Computed values

We ran DFT (r2SCAN) on SnInSb in P3m1 and found that its lattice constant a is 4.337 Å, its lattice constant c is 5.441 Å, its density is 6.657 g/cm³, its mean distance to the nearest neighbour is 3.023 Å, its shortest distance from Sn to its first shell of neighbours is 2.979 Å and its longest distance from Sn to its first shell of neighbours is 3.194 Å. We ran DFT (r2SCAN) on Cd₂CaCs₂Se₄ in C2/m (-2% biaxial strain in the (010) plane) and found that its energy relative to the unstrained cell is 3.911 meV/atom and its mean in-plane stress, positive in tension is -0.986 GPa. We ran DFT (LDA) on SrMgCdSn2 in F222 and found that its volume is 27 Å³ per atom. We ran HISS+SOC on W₂N in R3̄m (at 8 GPa) and found that its density of states within about 0.2 eV of the Fermi level is 0.428 states/eV per atom and its mean Fermi velocity is 4.578 10⁵ m/s. When Al₂Sc₆O in Fm3̄m is calculated with TM, the calculated band gap is 0.0 eV. When MnIr2Ga in P4/mmm is calculated with DFT (r2SCAN), the volume is 14 Å³ per atom. When HfTaNbC2 in Imm2 (-1% biaxial strain in the (001) plane) is calculated with DFT (r2SCAN), the density of states within about 0.2 eV of the Fermi level is 0.275 states/eV per atom, the energy relative to the unstrained cell is 4.695 meV/atom and the mean in-plane stress, positive in tension is -5.592 GPa. When CIn₄Cl₆O in R3m is calculated with r²SCAN+D3(BJ), the lowest optical phonon at the zone centre (negative if imaginary) is -67.21 cm⁻¹. When InMgPt in F4̄3m is calculated with WC (remark: doubtful: it includes the strain energy of another functional's geometry), the energy of mixing from PtIn2 and PtMg2 in the Fm-3m structure is -50.09 meV/atom. We ran DFT (r2SCAN) on Ag₂PtPdSr₂Ge₄ in C222 and found that its volume is 21 Å³ per atom. When α-V₂O₅ in Pmmn (+2.25% shear strain between [010] and [100]) is calculated with hybrid DFT (HSE06), the calculated smallest direct gap is 3.742 eV. Measurements on unstrained V2O5 (Pmmn) find a smallest direct gap of 2.3 eV (powder, diffuse reflectance). When Zn₂AgY in Fm3̄m is calculated with PET-OMat-S (machine-learned potential), the volume is 19 Å³ per atom. When α-ThSi2-type LaGe₂ is calculated with hybrid DFT (HSE06), the volume is 24 Å³ per atom. When GaLaSi₂ in P3̄m1 is calculated with optPBE-vdW, the density of states within about 0.2 eV of the Fermi level is 0.456 states/eV per atom. We ran OFR2 on GaAu₂Zr₃ in P4/mmm and found that its density of states within about 0.2 eV of the Fermi level is 0.812 states/eV per atom. We ran PET-OMAD-S (machine-learned potential) on HfTe in P-6m2 (remark: without LO-TO splitting) and found that its top optical phonon is 190 cm⁻¹. We ran hybrid DFT (HSE06) on SnIrNb₆ in Pm3̄ and found that its volume is 18 Å³ per atom. When theta-Al₂O₃ (-1% uniaxial strain along [010]) is calculated with DFT (r2SCAN), the static permittivity is 8. Experimentally, unstrained Al2O3 (phase not stated) has a static permittivity of 10 (ceramic, 298 K). We ran CAM-B3LYP on Cd₂AsI in I4̄2d (at 3 GPa) and found that its volume is 32 Å³ per atom. We ran vdW-DF-cx on Cd2YSbO6 in R3 and found that its calculated band gap is 1.7 eV. We ran WC on Mo₅Ti in C2/m and found that its density of states within about 0.2 eV of the Fermi level is 0.561 states/eV per atom. We ran mBEEF on In₃PtRh₂Mg₃ in P6̄2m and found that its density of states within about 0.2 eV of the Fermi level is 0.425 states/eV per atom. We ran r²SCAN+D3(BJ) on Bi₂Sr₃S₄Te₂ in R3̄m and found that its hole mass (harmonic mean over directions) is 0.882 m_e. When orthorhombic NiGe is calculated with hybrid DFT (HSE06) (remark: without LO-TO splitting), the top optical phonon is 277 cm⁻¹. We ran DFT (r2SCAN) on Au₂Sc₃Mg₃ in P6̄2m (on the lattice of Mg3Sc3Rh2) and found that its density of states within about 0.2 eV of the Fermi level is 0.726 states/eV per atom. When InNb₃ in Pm3̄n (at 12 GPa) is calculated with PET-MAD-S 1.6 (machine-learned potential), the volume is 17 Å³ per atom. Measurements on InNb3 (Pm-3n) at ambient pressure find a volume of 18.64 Å³/atom (diffraction). We ran DFT (r2SCAN) on NiCoGeSi₃ in R3m (+1.6% uniaxial strain along [0001], other dimensions held) and found that its lowest optical phonon at the zone centre (negative if imaginary) is 106.0 cm⁻¹. When Mg2PbHgTe4 in P3m1 is calculated with SevenNet-0+D3(BJ) (machine-learned potential), the volume is 36 Å³ per atom. When AuNb₇ in P4/mmm (at 4 GPa) is calculated with hybrid DFT (HSE06), the lowest optical phonon at the zone centre (negative if imaginary) is 102.7 cm⁻¹. When ZnCd₄STe₄ in R3m is calculated with r²SCAN0, the calculated band gap is 2.1 eV. When GaIn₃Ge₄O₁₄ in R3̄m is calculated with MACE-MPA-0 (machine-learned potential) (remark: doubtful: the cell and its end members may not have kept one structure), the energy of mixing from In2Ge2O7 and Ga2Ge2O7 in the Fd-3m structure is -4.633 meV/atom. We ran hybrid DFT (HSE06) on anatase TiO₂ in I4₁/amd (+4.5% shear strain between [001] and [100]) and found that its calculated smallest direct gap is 3.977 eV. Measurements on unstrained TiO2 (anatase, I41/amd) find a smallest direct gap of 3.98 eV (experiment quoted from earlier work).